At the DFT-PBEsol level, Al6 Y1 Zr1 [P$\bar{6}$m2, hexagonal] shows a bulk modulus of 92 GPa.
At the DFT-r2SCAN level, stannic oxide (SnO$_2$) [C2/m, monoclinic] shows a volume of 14.0 Å³ per atom. In the lab, SnO2 (P42/mnm) shows a volume of 11.92 Å³/atom (diffraction).
According to DFT (LDA), YClBr2 [C2/m] (+1.5% biaxial strain in the (001) plane) has a calculated band gap of 3.69 eV.
At the DFT-PBEsol level, Mg1 Zr3 [Cmcm, orthorhombic] shows a bulk modulus of 82 GPa.
At the DFT-PBEsol level, half-Heusler NbIrGe shows a Poisson's ratio (Hill average) of 0.329, a longitudinal speed of sound in a polycrystal of 5.297 km/s, a transverse speed of sound in a polycrystal of 2.672 km/s and an elastic Debye temperature of 342.7 K.
According to DFT-HSE06, Mn1 Ta2 Ti3 [R$\bar{3}$m, rhombohedral] has a calculated band gap of 0.00 eV.
At the DFT-r2SCAN level, Au6Pd [P4/mmm] shows a resistivity at 300 K of 4.0 μΩ cm.
At the DFT-HSE06 level, Al1 Cu2 Sc1 Se4 [I$\bar{4}$2m, tetragonal] shows a volume of 23.2 Å³ per atom.